DFT results

Crystal  Space group  Case  Functional  Remark  Result  experimental value
WSeTe  P-6m2  (0001) biaxial strain, ε = +0.75%  PBE+D3(BJ)  -  calculated minimum direct band gap 0.632 eV  -
LiBi8InTe14  P2/m  -  GFN1-xTB (tight binding)  -  compression modulus 67 GPa  -
CuAu-ordered CuInS2  P-4m2  -  DFT (r2SCAN)  -  hole eff. mass (directional harmonic avg.) 0.223 m_e; shear modulus (VRH average) 27.17 GPa; modulus of elasticity (Hill average) 72.65 GPa; C11 124.0 GPa; C12 38.39 GPa  CuInS2 (roquesite, I-42d): hole mass = 1.3 m_e (Hall effect)
BaPbMn2O6  P-6m2  -  DFT (LDA)  doubtful: it includes the strain energy of another functional's geometry  formation energy from the elements -2.2 eV per atom  -
SnCdO2  P4/nmm  -  DFT (LDA)  -  formation energy from the elements -1.2 eV per atom  -
CrCuSeTe  P3m1  -  DFT (r2SCAN)  -  density of states within about 0.2 eV of the Fermi energy 0.204 states/eV per atom; average vF 3.530 10⁵ m/s; spin polarisation of the electronic states near the Fermi level 70.31 %; largest on-site spin moment 3.295 μB  -
Co2NiFe  I4/mmm  -  DFT (PBEsol)  -  average volume per atom 11 Å³/atom  -
LuMo6S8  R-3  -1.2% biaxial strain in the (0001) plane  DFT (LDA)  -  a 8.783 angstrom; c-axis lattice parameter 11.22 angstrom; density ρ 6.693 g cm⁻³; mean distance to the closest neighbouring atom 2.408 angstrom; shortest center-to-vertex distance in the S coordination polyhedron 2.382 angstrom; longest S–X distance (X = first-shell neighbor) 2.657 angstrom  unstrained LuMo6S8 (rhombohedral, R-3): a = 9.08, c = 11.15 Å (hexagonal axes)
BaSrNb2O6  Fm-3m  -  DFT (PBEsol)  -  density ρ 6.354 g cm⁻³; mean distance to the closest neighbouring atom 2.190 angstrom; a 8.091 angstrom; mean distance between the niobium site and the 6 closest atoms 2.023 angstrom  -
cubic BaTiO3  -  [001] axis strained uniaxially by -2%  PET-MAD-S 1.6+D3(BJ) (machine-learned potential)  -  average volume per atom 12 Å³/atom  unstrained BaTiO3 (Pm-3m): volume = 12.87 Å³/atom (diffraction)
Ti2WMoSi4  Pm  (001) biaxial strain, ε = +1%  DFT (PBE)  -  average volume per atom 15 Å³/atom  -
HgZnSSe  R3m  -  Stillinger-Weber (force field)  -  average volume per atom 24 Å³/atom  -
fcc Pd  -  -  DFT (r2SCAN)  -  average volume per atom 15 Å³/atom  volume = 14.75 Å³/atom (diffraction)
NaGdSSe  R3m  -3% biaxial strain in the (0001) plane  DFT (PBEsol)  -  average volume per atom 23 Å³/atom  -
Y2VPO8  I-4m2  -1% biaxial strain in the (001) plane  DFT (r2SCAN)  -  relative change in the (001) interplanar spacing 0.556 %  -
B2 RbBr  -  uniaxially strained by +2.25% along [110], zero transverse strain  DFT (r2SCAN)  -  lowest Γ-point phonon frequency excluding acoustic modes (imaginary reported as negative) 68.93 cm^-1  -
SiO2  P6_222  -  DFT (PBE)  doubtful: it includes the strain energy of another functional's geometry  relative energy E_rel (reference: Ima2 structure) 4.66 meV/atom  -
ScInAlN3  P3m1  -  PET-OMAD-S (machine-learned potential)  -  C44 103.6 GPa; νH 0.260; longitudinal sound velocity vl (polycrystalline) 7.891 km/s; transverse elastic wave velocity in the polycrystal 4.495 km/s; θD from the mean sound velocity 676.0 K  -
NdNi9Sn4  I4/mcm  -  DFT (PBE)  -  average volume per atom 15 Å³/atom  -
Ga5AlP2As4  R3  -  DFT (PBE)  -  electron effective mass m* 0.07 m_e  -
PbSe  -  nanosheet  PET-OMat-S (machine-learned potential)  without LO-TO splitting  ω_max(Γ) 164 cm^-1  -
YGa4N5  C2/m  -  MACE-MPA-0 (machine-learned potential)  -  formation energy from the elements -0.3 eV per atom  -
PbZnSSe  R3m  -  DFT (PBEsol)  -  formation energy from the elements -0.5 eV per atom  -
BiTiO3  R-3c  -  MS2  -  density of states within about 0.2 eV of the Fermi energy 0.392 states/eV per atom  -